DFT results

* NaCl-type KI, -1.5% uniaxial strain along [110]: PBEsol+D3(BJ) calculated E_g (direct) 4.007 eV; vs observed: unstrained KI (B1 (NaCl-type), Fm-3m): band gap 6.2 eV
* SnSiO4 (space group P2), +1% biaxial strain in the (001) plane: LDA calculated E_gap 2.60 eV
* FePS₃ (space group C2/m): r2SCAN+rVV10 (remark: not the ground state) calculated E_gap 0.81 eV
* Sn₂SSe₃ (space group P-3m1), P-3m1 order with 25% unlike pairs: PBEsol+D3(BJ) (remark: doubtful: it relaxed to a cell whose proportions differ from the given one's by over 8%) E_f -0.46 eV atom⁻¹
* TiPtSe₄ (space group P2/m): PBE+D3(BJ) unit-cell edge length a 5.642 Å, length of lattice vector b 3.644 Å, c lattice constant 6.049 Å, volumetric mass density 7.466 g/cc, avg. NN distance r_NN 2.539 Å, lattice parameter β (conventional cell) 91.62 deg
* TiYTa2O8 (space group C2): GGA-PBEsol elastic-constant Debye temperature T_D 429.6 K
* SnGeSeS₃ (space group P1), -1% uniaxial strain along [001]: GGA-PBEsol (remark: doubtful) harmonic average of the effective mass of holes over crystal directions 0.514 m_e
* SnGeO₂ (space group Cmc2₁), at 3 GPa: optB88-vdW harmonic average of the effective mass of holes over crystal directions 1.349 m_e
* NbVO₄ (space group Cmmm), +0.75% uniaxial strain along [001]: r²SCAN net magnetic moment μ 0.33 μB per atom
* Ga2InAlP4 (space group P3m1): PBE+D3 V/N 22.1 Å^3/atom
* Rb2PbSnI6 (space group P4/mmm): HSE06@PBE calculated E_gap 1.29 eV
* argutite (GeO₂), +2.4% biaxial strain in the (001) plane: GGA-PBEsol low-frequency dielectric constant 16.5; vs observed: unstrained GeO2 (P42/mnm): static permittivity 14.5 (single crystal, in the basal plane, infrared reflectance)
* Cu₂O (space group Pn-3m): GGA-PBEsol harmonic average of the effective mass of holes over crystal directions 0.317 m_e, Hill-averaged shear modulus G_H 4.76 GPa, polycrystalline Young's modulus (Hill) 14.12 GPa, second-order elastic constant C11 144.2 GPa, second-order elastic constant C12 127.7 GPa; vs observed: hole mass 0.7 m_e (cuprite, single crystal, 1.2 K, magneto-absorption up to 32 T with exciton level fit), shear modulus 10.3 GPa (Cu2O type, 293 K, Hill average from single-crystal elastic constants, ultrasonic pulse), Young's modulus 30.12 GPa (cuprite), C11 126.1 GPa (cuprite, 293 K), C12 105 GPa (cuprite, simple cubic, quoted earlier experiment)
* Ag₉InSnSb (space group P4mm): PBE+D3(BJ) (remark: doubtful: it includes the strain energy of another functional's geometry) E_f 0.00 eV atom⁻¹
* Mn (space group Fmmm), at 5 GPa: GGA-PBE net magnetic moment μ 0.00 μB per atom
* YScIn₂N₄ (space group Fmmm), +3% uniaxial strain along [010], other dimensions held: vdW-DF calculated E_g (direct) 0.909 eV